DFT results

Crystal; Space group; Case; Method; Volume [Å³ per atom]; experiment
Cs4GaBr5; I4; -; PET-OMat-S (machine-learned potential); 47; -
gamma-CuBr; F-43m; at 0.5 GPa; HSE; 23; CuBr (F-43m) at ambient pressure: volume = 23.09 Å³/atom (diffraction)